Computed values

formula	symmetry	system	observed	functional	remark	result
tetragonal Au₃Co₃Fe₂	#99	-	-	LDA	-	net magnetization 1.3 μ_B/atom
orthorhombic Ag₃Ga₅	#38	-	-	PBEsol	-	theoretical density 8.246 g/cm^3; mean distance to the closest neighbouring atom 2.689 angstrom; a-axis lattice constant 3.164 angstrom; lattice parameter b 7.920 angstrom; unit-cell parameter c 10.80 angstrom; mean distance d_avg of the 12 nearest atoms from the Ga site 2.895 angstrom
orthorhombic Ag₆InSn	#25	-	-	PBE	doubtful	DOS near E_F (about ±0.2 eV) 0.335 states/eV per atom
hexagonal CoMnRh₆	#187	uniaxial strain ε = -3.6% along [11̄00]	-	PBEsol	-	net magnetization 0.0 μ_B/atom
RhCuAl	Pmmm	-	-	MACE-MPA-0 (machine-learned potential)	-	formation energy 0.0 eV atom⁻¹
tetragonal Ag₃AsSe₄	#121	-	-	vdW-DF-C09	-	formation energy 0.1 eV atom⁻¹
low quartz (O₂Si)	-	+2% [112̄0] uniaxial strain, lateral dimensions fixed	unstrained O2Si (P42/mnm): optical gap 8.75 eV (single crystal, 290 K, optical absorption threshold)	HSE06@PBE	-	theoretical direct band gap 7.904 eV
tetragonal Al₃LiNi₁₂	#123	-	-	PBEsol	-	net magnetization 0.2 μ_B/atom
cubic Mn₂Te₄Zn	#227	-	-	PBE	-	theoretical energy gap 0.0 eV
rhombohedral Co₃Fe₃Si₂	#160	-4.5% (0001) biaxial strain	-	PBE+D2	doubtful	DOS near E_F (about ±0.2 eV) 0.515 states/eV per atom; spin polarization near E_F -22.10 %
wurtzite BP	P63mc	-	BP (F-43m): volume 11.77 Å³/atom (diffraction)	MACE-MPA-0+D3(BJ) (machine-learned potential)	-	atomic volume 11 Å³ per atom
MgCd3Zn2Te6	P3m1	-	-	WC+SOC	-	theoretical energy gap 0.5 eV
cubic N₈Si₅Ti	#216	-	-	PBEsol	-	atomic volume 9 Å³ per atom
monoclinic HfN₂Ti	#12	-	-	PBE	-	formation energy -1.7 eV atom⁻¹
orthorhombic C₅Si₄Sn	#44	-0.5% (001) biaxial strain	-	PBEsol	without LO-TO splitting	maximum zone-center phonon frequency (no LO-TO splitting) 872 1/cm
rhombohedral CNTaW	#160	uniaxial strain ε = -3% along [0001]	-	PBE	-	theoretical energy gap 0.0 eV
tetragonal Ge₄Si	#119	-	-	PBEsol	-	atomic volume 22 Å³ per atom
Ga5AlN6	Cm	-	-	PET-OMAD-S (machine-learned potential)	-	atomic volume 11 Å³ per atom
tetragonal HfO₈Zr₃	#115	shear strain of +1.8% between the [110] and [001] directions	-	PET-OMat-S (machine-learned potential)	-	ΔE vs. the undeformed cell 0.172 meV per atom; shear stress component 0.251 GPa
monoclinic CdO₂Sn	#11	-	-	PET-MAD-S 1.6+D3(BJ) (machine-learned potential)	-	atomic volume 17 Å³ per atom
cubic BaTiO3	Pm-3m	-	band gap 3.41 eV (thermal gap from high-temperature equilibrium conductivity (above 600 C), conductivity minimum vs PO2)	r2SCAN	-	theoretical energy gap 2.4 eV
Cu2ScGaO4	P-3m1	-	-	BLYP	-	elastic stiffness coefficient c33 380.0 GPa; elastic stiffness coefficient c44 27.94 GPa; isotropic Poisson ratio (VRH) 0.328; longitudinal sound speed in the polycrystalline material 6.213 km s⁻¹; transverse elastic wave velocity in the polycrystal 3.144 km s⁻¹; elastic Debye temperature θ_D 449.1 K
calcite-type CCoO₃	-	uniaxial strain ε = +3% along [0001]	-	PBE+U	-	net magnetization 0.0 μ_B/atom
rhombohedral MoRh	#166	+1% (0001) biaxial strain	unstrained MoRh (phase not stated): band gap 0 eV (a metal, no gap)	PBE	-	theoretical energy gap 0.0 eV